DFT results

According to PET-MAD-S 1.6 (machine-learned potential), MgScPtSi (P63mc) (under uniaxial strain of -4.5% in the [1-100] direction) has an atomic volume of 17.2 A^3/atom.
According to PET-OMat-S (machine-learned potential), ZnTiH6 (Imma) (remark: doubtful: it relaxed to a cell whose proportions differ from the given one's by over 8%) has a formation energy of 0.13 eV atom⁻¹.
At the PET-OMat-S (machine-learned potential) level, NiSiC (F-43m) shows an atomic volume of 10.8 A^3/atom.
According to GFN1-xTB (tight binding), ordered Ge0.5Si2Sn0.5C2 (P3m1) (+1.6% biaxial strain in (11-20), no Poisson relaxation) has a calculated band gap of 0.00 eV.
At the PET-OMat-S+D3(BJ) (machine-learned potential) level, matlockite-type BaFI shows an atomic volume of 28.9 A^3/atom. When it is measured, the volume is 28.74 Å³/atom (diffraction).
At the GGA-PBEsol level, InAl5N6 (P3m1) (remark: without LO-TO splitting) shows a highest Γ-point phonon frequency of 838 cm-1.
According to PBE+D3(BJ), ordered ReS1.5Te0.5 (P3m1) has a magnetic moment of 0.07 μB/atom.
According to GGA-PBEsol, Ba2RuTaO6 (P4/mmm) ((001) biaxial strain, ε = +3.6%) has a density of electronic states g(E) within roughly 0.2 eV on either side of the Fermi level of 0.310 states/eV per atom, a spin polarisation near the Fermi level of -41.09 %, a maximum local spin moment of 0.912 Bohr magnetons, an elastic strain energy of 38.05 meV atom⁻¹ and an average in-plane normal stress (+ tensile, − compressive) of 12.15 GPa.
At the LDA level, Sr3HfTiO7 (I4mm) shows an average high-frequency dielectric constant of 4.828, a long-wavelength index of refraction (isotropic average) of 2.197 and a Δn (n_e − n_o) of -0.029.
At the LDA level, ordered Mg0.5Zn0.5O (Pmn21) (under 5 GPa pressure) shows an atomic volume of 11.0 A^3/atom.
At the r2SCAN+D3(BJ) level, α-SnO (P4/nmm) (-1.2% biaxial strain in the (001) plane) shows an atomic volume of 16.9 A^3/atom. In the lab, unstrained SnO (P4/nmm) shows a volume of 17.46 Å³/atom (diffraction).
According to MACE-MPA-0 (machine-learned potential), ZnGe2HfO5 (P3m1) (remark: doubtful: it includes the strain energy of another functional's geometry) has a formation energy of -1.87 eV atom⁻¹.
At the HSEsol level, Sr2RuFeO6 (P4/mmm) shows a calculated band gap of 0.00 eV.
According to RPBE, TiPtSi (F-43m) (under uniaxial strain of -0.5% in the [001] direction) has an elastic strain energy of 0.166 meV atom⁻¹ and an axial stress under uniaxial loading (tensile positive) of -0.613 GPa.
According to GGA-PBEsol, CuPt-ordered Ga0.5Al0.5As (R3m) (under 1 GPa pressure) has an atomic volume of 22.5 A^3/atom.
At the GFN1-xTB (tight binding) level, Ga3AlN4 (R-3m) shows an atomic volume of 10.9 A^3/atom.
According to GGA-PBE, RhPtAl2 (C2/m) (with the lattice vectors of RhCuAl2) has a calculated band gap of 0.00 eV.
According to LDA, HfSnO4 (Cmmm) (remark: without LO-TO splitting) has a highest Γ-point phonon frequency of 781 cm-1.
At the GGA-PBE level, Al5P3As2 (R3m) shows a direction-averaged hole mass m_h (harmonic mean) of 0.346 m_0.
According to GGA-PBE, YCu (Pm-3m) (remark: doubtful) has a density of electronic states g(E) within roughly 0.2 eV on either side of the Fermi level of 0.581 states/eV per atom and an average Fermi velocity of 5.873 10⁵ m/s.
At the r²SCAN level, 1T-platinum diselenide ((0001) biaxial strain, ε = -2%) shows a density of electronic states g(E) within roughly 0.2 eV on either side of the Fermi level of 0.185 states/eV per atom and an average Fermi velocity of 4.367 10⁵ m/s.
At the PET-MAD-S 1.6 (machine-learned potential) level, YPb2PS6 (Fm-3m) shows an atomic volume of 22.5 A^3/atom.
At the PET-OMat-S (machine-learned potential) level, Ga5InAs6 (P3m1) shows a second-order elastic constant C44 of 30.50 GPa.
According to PET-OMat-S (machine-learned potential), Na2CuCl3 (P-3m1) has a lowest Γ-point phonon frequency excluding acoustic modes (imaginary reported as negative) of -34.00 cm-1.